According to r2SCAN meta-GGA, Ga2InP3 [I-4m2] (-3.6% [100] uniaxial strain) has a lattice constant c of 17.16 Å, a density of 4.458 g/cm³, a mean distance to the nearest neighbour of 2.380 Å, a shortest distance from P to its first shell of neighbours of 2.346 Å, a longest distance from P to its first shell of neighbours of 2.519 Å and a mean transverse strain of 0.830 %.
According to DFT (PBEsol), HgBaS2 [R-3m] has an elastic constant C33 of 66.60 GPa and an elastic constant C44 of 1.10 GPa.
According to DFT (PBE), Ta2ZrC3 [P-3m1] has a density of states within about 0.2 eV of the Fermi level of 0.284 states/eV per atom.
At the DFT (PBEsol) level, ferroelectric lithium niobate (P = 3 GPa) (remark: doubtful) shows a hole mass (harmonic mean over directions) of 1.775 m_e.
According to MS2, a freestanding sheet of germanium selenide has an electron affinity of 3.31 eV.
According to rev-vdW-DF2, cobalt(II) chloride [P-3m1] has a volume of 19.8 Å³/atom. In the lab, CoCl2 (R-3m) shows a volume of 21.09 Å³/atom (diffraction).
At the DFT (PBEsol) level, bismuth antimonate [Cmmm] shows a calculated band gap of 0.85 eV.
At the PET-OMat-S (machine-learned potential) level, NiPdGeSi [Pmc2_1] (+1.2% [100] uniaxial strain) shows a volume of 14.4 Å³/atom.